Computed values

Compound & Symmetry & Case & experimental value & Method & Remark & Result \\
\hline
Ta4VFe & C2/m & - & - & SevenNet-0 (machine-learned potential) & without LO-TO splitting & ω_max(Γ) 196 cm^-1 \\
monoclinic IrSi & P21/c & +1.2% biaxial strain in the (001) plane & unstrained IrSi (Pnma): volume = 13.99 Å³/atom (diffraction) & PET-OMat-S (machine-learned potential) & - & average volume per atom 14.3 A^3/atom \\
rhombohedral Sr8AuN4 & R-3m & - & - & r2SCAN meta-GGA & - & a-axis length 7.717 Å; c-axis length 21.65 Å; mass per unit volume 4.256 g/cm3; avg. NN distance rNN 2.652 Å; shortest Sr–neighbor distance in the first coordination shell 2.605 Å; maximum distance from Sr to its first-shell neighbors 2.613 Å \\
monoclinic Hf6AlGa2N3 & C2/m & - & - & DFT-LDA & - & computed bandgap energy 0.00 eV \\
orthorhombic Ru2Co3Rh & Pmm2 & - & - & GGA-PBEsol & doubtful: two programs disagree under PBEsol & spin polarization ratio near the Fermi energy -9.29 % \\
tetragonal VRuCo2 & P4/mmm & - & - & r2SCAN meta-GGA & - & bulk modulus 281 GPa \\
monoclinic InAl5As5Sb & Cm & -0.8% uniaxial strain along [010] & - & HSE06 hybrid DFT & - & maximum distance from Al to its first-shell neighbors 2.647 Å; average strain perpendicular to the loading direction 0.195 % \\
cubic InMnAu2 & Fm-3m & - & - & HSE06 hybrid DFT & - & electronic density of states near the Fermi level (within about 0.2 eV) 0.262 states/eV per atom; spin polarization ratio near the Fermi energy -25.21 %; highest spin magnetic moment among all atomic sites 4.335 μB \\